First-principles data

[r2SCAN] SiP (P2/m): calculated density = 2.39 g/cm³, cohesive energy per atom = 4.16 eV per atom; vs experiment: SiP (Cmc21): density = 2.4 g/cm³ (powder)
[PBE0] ZnLuRbF6 (Imma, orthorhombic): average volume per atom = 18.5 A^3/atom
[G0W0 from r2SCAN] GaAl(H2S)BrCl5·H2O (P1, triclinic), gap: G0W0: computed minimum direct G0W0 band gap without excitonic effects = 7.49 eV
[r2SCANh] Zn4Se3S (P-43m, cubic): computed bandgap energy = 2.63 eV
[r2SCAN] Ga6Mg5O14 (C2/m, monoclinic): shear modulus G = 94 GPa, tensile modulus = 238 GPa
[r2SCAN+rVV10, with independent particles] Hg2Zn3Se3 (Pmm2), gap: HSE06: thickness for OD 3 at 193 nm = 53 nm, refractive index n of the film at 193 nm = 1.84, film extinction coefficient at 193 nm = 2.01
[PBEsol] Ga4In8Bi4O21 (Cm, monoclinic), (001)-oriented surface: surface formation energy = 0.55 J/m²
[Boltzmann equation in PET-MAD, on a structure that the potential relaxed and DFT didn't] HfO2 (I41/amd, tetragonal), temperature: 300, grain: 20: orientationally averaged lattice thermal conductivity κ_lat with grain-boundary scattering (d = 20 nm, T = 300 K, ML potential, BTE) = 6.17 W/m-K
[fully quasi-harmonic phonons in HSE06 (with r2SCAN's k-mesh correction)] Y4SrGe3Si2O17 (P21/m, monoclinic): directionally averaged coefficient of linear thermal expansion at room temperature from HSE06 within the full quasiharmonic approximation = 3.3 ppm/°C
[HSE06] Ta4NaK3O12 (R3m, rhombohedral): computed bandgap energy = 3.67 eV
[r2SCAN] Au5K (P6/mmm, hexagonal): average volume per atom = 21.4 A^3/atom; vs experiment: volume = 20.75 Å³/atom (diffraction)
[r2SCAN] BiCdMgBaSb (P2/m, monoclinic), (201)-oriented surface: ionisation energy = 3.86 eV
[r2SCAN] GaAuMg4Si (P4/mmm, tetragonal), (101)-oriented surface: vacuum work function = 3.58 eV
[r2SCAN+rVV10] RhB (F-43m, cubic): enthalpy of formation = -0.01 eV per atom
[r2SCAN] NbV5O15 (Cm): enthalpy of formation = -2.49 eV per atom
[Boltzmann equation in r2SCAN] Sc3LaTe6 (C2/m, monoclinic), temperature: 300: average κ_L at room temperature (BTE, r2SCAN) = 2.70 W/m-K, smallest eigenvalue of the κ_L tensor at room temperature (r2SCAN-BTE) = 2.04 W/m-K, highest-to-lowest directional ratio of lattice thermal conductivity κ_l at room temperature obtained by solving the BTE with r2SCAN force constants = 1.62, r2SCAN BTE mode-averaged phonon linewidth normalized by frequency at room temperature = 1.80 %, fractional contribution of intermode tunnelling to κ_ph at room temperature from the phonon Boltzmann equation in r2SCAN = 5.00 %
[HSE06+D3] InZn4PTe4 (R3m, rhombohedral): net magnetization = 0.00 μ_B/atom
[r2SCAN] Rh2Si (Pnma, orthorhombic): net magnetization = 0.00 μ_B/atom
[r2SCAN+rVV10] defect chalcopyrite Ga2MgSe4, (103)-oriented surface: surface formation energy = 0.67 J/m²
[r2SCAN] V3Hg2Sr2KO12 (I41/acd, tetragonal): shear modulus G = 24 GPa, tensile modulus = 66 GPa
[HSE06+D3] P2Te2S (R-3m): computed lowest direct bandgap = 0.96 eV, computed band gap including spin-orbit coupling = 0.50 eV, calculated density = 5.43 g/cm³, decomposition energy (negative if stable) = 195 meV/atom
[r2SCAN] Rb7Th2Se8 (P-1): enthalpy of formation = -1.61 eV per atom
[r2SCAN+rVV10] MgTe (P6422, hexagonal): net magnetization = 0.00 μ_B/atom
[Boltzmann equation in PET-MAD, on a structure that the potential relaxed and DFT didn't] Sc2LaBaTlSe2S4 (Cc, monoclinic), temperature: 300: relative weight of the Wigner coherence term in κ_lat at room temperature (BTE with an ML interatomic potential) = 35.50 %, proportion of heat-carrying phonon scattering due to 4-phonon interactions at room temperature (Peierls-Boltzmann equation, machine-learning force field) = 9.5 %, MFP below which phonons contribute 50% of κ_lat at room temperature (ML potential, BTE) = 11.2 nm, phonon thermal conductivity along a at room temperature from the BTE with MLIP force constants = 0.74 W/m-K, lattice contribution to the thermal conductivity along b at room temperature (Boltzmann transport, ML interatomic potential) = 0.42 W/m-K, lattice contribution to the c-axis thermal conductivity at room temperature from Boltzmann transport theory with a machine learning potential (MLP) = 0.72 W/m-K